Computed values

formula	space group	system	experimental value	functional	remark	result
Hf3CN2	I4/mmm	-	-	r2SCAN+rVV10	-	density of states within about 0.2 eV of the Fermi energy 0.224 states/eV per atom
K14Fe2O9	P1	-	-	DFT-r2SCAN	-	net magnetization 0.00 μ_B/atom
GeN2OSi	Cm	(001)-plane biaxial strain: -1%	-	HSE03	-	theoretical energy band gap 4.99 eV
ferroelectric caesium dihydrogen phosphate	-	(001)-plane biaxial strain: -1.6%	CsH2PO4 (P21): a = 7.904, b = 6.316, c = 4.895 Å (on the paper's own axes); unstrained CsH2PO4 (monoclinic, P21/m): density 3.2 g/cm³	DFT-PBEsol	-	lattice constant a 4.796 Å; length of lattice vector b 6.166 Å; cell parameter along the c axis 7.932 Å; volumetric mass density 3.365 g/cm³; mean distance to the closest neighbouring atom 1.449 Å; minimum first-shell distance around P 1.516 Å
Cd3MgS3Se	P3m1	-	-	PET-OMat-S (machine-learned potential)	-	bulk modulus B 51 GPa
Cu3S4Sb	I-43m	-	Cu3S4Sb (famatinite, I-42m): band gap 0.74 eV (298 K)	DFT-PBE	doubtful: the gap is so narrow that the bands may be crossed or inverted	theoretical energy band gap 0.05 eV
potassium yttrium sulfide KYS2	R-3m	-	a = 4.022, c = 21.85 Å (α-NaFeO2 type)	DFT-PBE	-	volumetric mass density 3.047 g/cm³; mean distance to the closest neighbouring atom 2.880 Å; lattice constant a 4.051 Å; cell parameter along the c axis 22.09 Å; Y-site bond length averaged over the 6 nearest neighbours 2.770 Å
Ge2MoNbSi2	F222	-	-	DFT-r2SCAN	-	density of states within about 0.2 eV of the Fermi energy 0.423 states/eV per atom
In3AlO6	R3	-1% biaxial strain in the (10-10) plane	-	DFT (LDA)	-	theoretical energy band gap 1.95 eV
Ga4TeSe2S	P3m1	-4.5% biaxial strain in the (0001) plane	-	DFT (LDA)	-	E_strained − E_unstrained 38.60 meV/atom; average in-plane stress (tensile positive) -6.047 GPa
Ti-Ta-Mo compound TiTaMo2	Imm2	(100)-plane biaxial strain: +1%	-	SevenNet-0 (machine-learned potential)	-	E_strained − E_unstrained 1.812 meV/atom; average in-plane stress (tensile positive) 1.752 GPa
Ga2AuBi3	P6/mmm	-	-	DFT-PBEsol	-	volumetric mass density 10.75 g/cm³; mean distance to the closest neighbouring atom 2.907 Å; lattice constant a 5.436 Å; cell parameter along the c axis 5.814 Å; Au-site bond length averaged over the 8 nearest neighbours 3.081 Å
vanadium tin telluride VSnTe4	P2/m	-	-	optB86b-vdW	doubtful: it includes the strain energy of another functional's geometry	E_form -0.20 eV/atom
BaCaHf2O6	Amm2	on the lattice of BaCaTi2O6	-	DFT-PBEsol	-	mean distance to the closest neighbouring atom 2.055 Å; Hf-site bond length averaged over the 5 nearest neighbours 1.970 Å
lithium bromide	P6_3/mmc	-	LiBr (Fm-3m): transverse speed of sound 2.072 km/s (isotropic speed); LiBr (NaCl structure, Fm-3m): Young's modulus 37.67 GPa (polycrystal, 298 K, Voigt-Reuss-Hill average of single-crystal constants, from single-crystal elastic constants); LiBr (rock salt, Fm-3m): shear modulus 15.06 GPa (295 K, Hill average of single-crystal elastic constants, ultrasonic pulse), Poisson's ratio 0.259 (300 K, Hill average of single-crystal elastic constants, ultrasonic pulse), longitudinal speed of sound 3.624 km/s (295 K, Hill average of single-crystal elastic constants, ultrasonic pulse)	PET-OMAD-S+D3(BJ) (machine-learned potential)	-	GH 20.80 GPa; VRH-averaged elastic modulus E 50.98 GPa; total energy with respect to the NaCl-type structure 7.01 meV/atom; Poisson's ratio (Voigt–Reuss–Hill average) 0.226; longitudinal wave velocity of the polycrystalline aggregate 3.891 km/s; polycrystalline transverse sound velocity 2.316 km/s
elemental selenium	P3_121	(0001)-plane biaxial strain: +1.5%	unstrained Se (grey (trigonal), P3121): band gap 1.8 eV	DFT-HSE06	-	theoretical energy band gap 1.24 eV